Computed values

Formula, Symmetry, Case, Method, Remark, Atomic volume [Å3/atom], experimental value
caesium fluoride (CsF), F-43m, -, PBE+SOC, -, 35.8, CsF (Fm-3m): volume = 27.11 Å³/atom (diffraction)
ScAlO3, R32, -, MACE-MPA-0 (machine-learned potential), -, 10.3, ScAlO3 (Pnma): volume = 9.30 Å³/atom (diffraction)
trigonal tellurium, -, -, SevenNet-0 (machine-learned potential), doubtful: it relaxed to a cell whose proportions differ from the given one's by over 8%, 33.1, volume = 33.94 Å³/atom (diffraction)
AgCo, R-3m, -, PET-OMat-S (machine-learned potential), -, 14.5, -
Al₂GaIn₃Sb₆, Cm, (100) in-plane biaxial strain of -0.8%, PET-OMAD-S+D3(BJ) (machine-learned potential), -, 30.2, -
SrLi₄N₂, I4₁/amd, -, MACE-MPA-0 (machine-learned potential), -, 13.9, -
wurtzite magnesia, -, +0.8% uniaxial strain parallel to [0001], DFT (PBE), -, 12.6, "unstrained MgO (Fm-3m): volume = 9.34 Å³/atom (296 K, diffraction)"
purple plague (AuAl₂), -, -, DFT (PBEsol), -, 18.0, volume = 18.00 Å³/atom (diffraction)
δ′-niobium mononitride, P6₃/mmc, (0001) in-plane biaxial strain of +2.4%, DFT (PBEsol), -, 10.8, unstrained NbN (P63/mmc): volume = 10.55 Å³/atom (diffraction)
In₂Co₂AuNi, P3m1, -, SevenNet-0 (machine-learned potential), -, 15.2, -
wurtz-stannite GaCd₂AgS₄, -, -, DFT (PBEsol), -, 22.9, "volume = 23.30 Å³/atom (293 K, diffraction)"
PdCo5, P-6m2, -, EAM (force field), -, 11.9, -